Simulation summary

| Formula | Space group | Method | Result | experimental value |
|---|---|---|---|---|
| skippenite (Bi₂Se₂Te) | R-3m, No. 166 | PBE+D3(BJ) | lattice constant a 4.231 Å; lattice constant c 29.17 Å | a = 4.183, c = 29.137 Å (diffraction) |
| O5 Ta2 | Cmmm, No. 65 | GGA-PBE | lattice constant a 3.866 Å; lattice constant b 13.14 Å; lattice constant c 3.886 Å; density 7.434 g/cm³; mean distance to the nearest neighbour 1.947 Å; mean distance from Ta to its 6 nearest neighbours 2.005 Å | O5 Ta2 (rhombic): density 8.2 g/cm³ |